First-principles data

Calculations on MnUO4 [R-3m] with r2SCAN+U yield an atomic volume of 12 Å³ per atom. Experiment gives MnUO4 (Imma) a volume of 13.06 Å³/atom (diffraction).

Calculations on monoclinic EuGaPO4 [P2_1/m, No. 11] with r2SCAN yield an atomic volume of 16 Å³ per atom.

With r2SCAN+rVV10, we obtain for triclinic magnesium alanate [P1, No. 1] an atomic volume of 10 Å³ per atom.

With r2SCAN+U, we obtain for cubic Cs2NiPdCl6 [Fm-3m, No. 225] an atomic volume of 25 Å³ per atom.

Calculations on Fe2VAl [P4/mmm] with PBEsol yield an atomic volume of 11 Å³ per atom.

With r2SCAN+U, we obtain for fluorite-type iron(II) fluoride an atomic volume of 11 Å³ per atom. Experiment gives FeF2 (P42/mnm) a volume of 12.17 Å³/atom (diffraction).

With r2SCAN, we obtain for orthorhombic NaAgMoO4 [Imma, No. 74] an atomic volume of 14 Å³ per atom.

Calculations on Rh4PtGa12 [Amm2] with r2SCAN yield an atomic volume of 17 Å³ per atom.

With PBE, we obtain for monoclinic BaCuN [C2/c, No. 15] an atomic volume of 21 Å³ per atom. Experimentally, it has a volume of 20.67 Å³/atom (diffraction).

Calculations on tetragonal Cs2NiF5 [P4/mmm, No. 123] with r2SCAN+U yield an atomic volume of 21 Å³ per atom.

Calculations on monoclinic KV2O4 [C2/m, No. 12] with PBE yield an atomic volume of 13 Å³ per atom.

Calculations on orthorhombic Cs3LiPb4 [Cmcm, No. 63] with PBE yield an atomic volume of 49 Å³ per atom.

Calculations on rhombohedral barium tellurite [R3m, No. 160] with r2SCAN yield an atomic volume of 17 Å³ per atom. When BaTeO3 (P21/m) is measured, the volume is 18.76 Å³/atom (diffraction).

Calculations on tetragonal LaMn2As2 [I4/mmm, No. 139] with PBE yield an atomic volume of 20 Å³ per atom.

With r2SCAN, we obtain for monoclinic MnFeIn2O6 [Pc, No. 7] an atomic volume of 11 Å³ per atom.

With r2SCAN, we obtain for CeRhSi2 [Cmcm] an atomic volume of 19 Å³ per atom.

With r2SCAN, we obtain for LaNiIn4 [Cmcm] an atomic volume of 23 Å³ per atom. When LaNiIn4 (Cmcm) is measured, the volume is 22.78 Å³/atom (diffraction).

With r2SCAN+rVV10, we obtain for wurtz-kesterite Ag2FeSiS4 an atomic volume of 21 Å³ per atom.

With r2SCAN, we obtain for tetragonal LiAgI2 [P4/mmm, No. 123] an atomic volume of 28 Å³ per atom.

Calculations on monoclinic copper germanate [P2_1/c, No. 14] with r2SCAN yield an atomic volume of 10 Å³ per atom. In the lab, CuGeO3 (Pmma) shows a volume of 11.98 Å³/atom (diffraction).

Calculations on hexagonal Rb2Nb3Re3Te6 [P-6, No. 174] with r2SCAN yield an atomic volume of 29 Å³ per atom.

Calculations on monoclinic Cs3Sn3SiCl13 [Pm, No. 6] with HSEsol yield an atomic volume of 36 Å³ per atom.

Calculations on rhombohedral KCuTi2Se4 [R-3m, No. 166] with r2SCAN+rVV10 yield an atomic volume of 21 Å³ per atom.

With r2SCAN+D4, we obtain for monoclinic (H3O)H3SCl2 [Pm, No. 6] an atomic volume of 13 Å³ per atom.

With PBE, we obtain for orthorhombic LiBO [Pnma, No. 62] an atomic volume of 7 Å³ per atom.

With r2SCAN, we obtain for monoclinic CsTl4F5 [C2/m, No. 12] an atomic volume of 23 Å³ per atom.

With r2SCAN, we obtain for tetragonal Mn2SiO6 [P4_2/mnm, No. 136] an atomic volume of 9 Å³ per atom.

With r2SCAN, we obtain for tetragonal LaRh2Sn2 [P4/nmm, No. 129] an atomic volume of 22 Å³ per atom.

With r2SCAN, we obtain for rhombohedral Ni5Be4P [R-3m, No. 166] an atomic volume of 9 Å³ per atom.

With r2SCAN, we obtain for CdMnIrO6 [P-31c] an atomic volume of 12 Å³ per atom.

With vdW-DF-cx, we obtain for monoclinic SrSnS2 [Pc, No. 7] an atomic volume of 26 Å³ per atom.

With PBE, we obtain for monoclinic Cu5Si2S7 [C2, No. 5] an atomic volume of 18 Å³ per atom. When Cu5Si2S7 (Cc) is measured, the volume is 17.54 Å³/atom (diffraction).